Cd$_{2}$Sn$_{2}$Se$_{3}$Te in C2/m, no. 12
functional: r2SCAN
ΔE$_{f}$: -0.46 eV per atom

La4PdAg3 in Pmm2
functional: PBEsol
volume: 26.6 A^3/atom

Ga$_{6}$PAs$_{5}$ in C2, no. 5, +1% uniaxial strain along [100]
functional: HSE06
calculated direct gap E$_{g}$,dir: 1.431 eV
hole effective mass (harmonic mean over directions): 0.155 mₑ
strain-induced change in total energy: 0.767 meV/atom
axial stress under uniaxial loading (tensile positive): 1.095 GPa

NiSr$_{2}$TeO$_{6}$ in Immm, no. 71, spins parallel
functional: HSE06
largest local magnetic moment (spin contribution): 1.738 μ_B

B19 RhMo in Pmma, no. 51, +1% biaxial strain in the (100) plane
functional: AM05
near-Fermi-level density of states (DOS, window half-width ≈ 0.2 eV): 0.828 states/eV per atom
mean Fermi speed: 4.797 10⁵ m/s

tetragonal LaOF in P4/nmm
functional: r2SCAN
remark: without LO-TO splitting
top zone-centre optical mode: 490 1/cm

BiFeO$_{4}$ in I4$_{1}$/a, no. 88
functional: vdW-DF-cx
near-Fermi-level density of states (DOS, window half-width ≈ 0.4 eV): 0.354 states/eV per atom
DOS spin polarization near E$_{F}$: 62.55 %
largest local magnetic moment (spin contribution): 2.401 μ_B

SnAl$_{2}$ZnN$_{4}$ in P1, no. 1
functional: PET-OMat-S (machine-learned potential)
compression modulus: 156 GPa

Sn3Ge3Se5Te in P4mm, +0.8% biaxial strain in the (001) plane
functional: HSE06
strain perpendicular to the (001) plane: -0.104 %

Cd$_{3}$S$_{2}$Te in Cm, no. 8, +1.5% biaxial strain in the (001) plane
functional: evGW@r2SCAN
calculated direct gap E$_{g}$,dir: 1.602 eV

Ce2HfO6 in P-3m1
functional: SevenNet-0+D3(BJ) (machine-learned potential)
volume: 12.4 A^3/atom

CdCu$_{2}$GeS$_{3}$Se in Cm, no. 8
functional: SCAN
remark: doubtful: it includes the strain energy of another functional's geometry
ΔE$_{f}$: -0.48 eV per atom

Na2TlSbO4 in I-42m
functional: SevenNet-l3i5 (machine-learned potential)
remark: doubtful: the cell is unstable against strain in DFT
G$_{VRH}$: 12.19 GPa
isotropic Young's modulus in the Voigt–Reuss–Hill (VRH) scheme: 32.61 GPa
elastic tensor component C$_{11}$: 72.97 GPa
elastic tensor component C$_{12}$: 29.42 GPa
elastic tensor component C$_{13}$: 29.96 GPa
elastic tensor component C$_{33}$: 27.87 GPa

MgZn2O3 in P3m1
functional: DSH
calculated direct gap E$_{g}$,dir: 4.454 eV
experimental value: MgZn2O3 (alloy, P63mc): band gap = 3.99 eV (film, optical transmission)

LuGa2Al2 in I4/mmm, +2% biaxial strain in the (001) plane, other dimensions held
functional: WC
calculated electronic band gap: 0.00 eV

CoRu$_{5}$W$_{2}$ in Amm2, no. 38
functional: r2SCAN+rVV10
volume: 13.5 A^3/atom

Zn$_{3}$Rh$_{4}$As in I4/mmm, no. 139
functional: PET-MAD-S 1.6 (machine-learned potential)
ΔE$_{f}$: -0.48 eV per atom

Zn$_{2}$HgTe$_{3}$ in Cm, no. 8, Cm order
functional: HSE06
mass density: 6.374 g/cc
avg. NN distance r$_{NN}$: 2.686 angstrom
a-axis lattice constant: 7.692 angstrom
unit-cell parameter b: 13.33 angstrom
c-axis length: 7.696 angstrom
β (conventional cell): 109.5 degrees

Ti$_{3}$Se$_{4}$Te$_{2}$ in C2/m, no. 12
functional: OFR2
remark: doubtful: it includes the strain energy of another functional's geometry
ΔE$_{f}$: -1.08 eV per atom

chalcopyrite zinc tin antimonide
functional: PBEsol
volume: 31.1 A^3/atom

Rb$_{2}$Cs$_{4}$SbP in P$\bar{6}$m2, no. 187, on the lattice of Cs4K2SbP
functional: HSE06
calculated electronic band gap: 0.59 eV

In$_{2}$BSbAs$_{2}$ in Imm2, no. 44
functional: r2SCAN
volume: 25.0 A^3/atom

NiZn7 in Fm-3m
functional: SevenNet-0 (machine-learned potential)
compression modulus: 100 GPa

Ni$_{4}$SiGe$_{3}$ in Pm, no. 6, +3% biaxial strain in the (010) plane, other dimensions held
functional: MACE-MPA-0 (machine-learned potential)
strain-induced change in total energy: 20.85 meV/atom
⟨σ$_{∥}$⟩ (tension positive): 7.799 GPa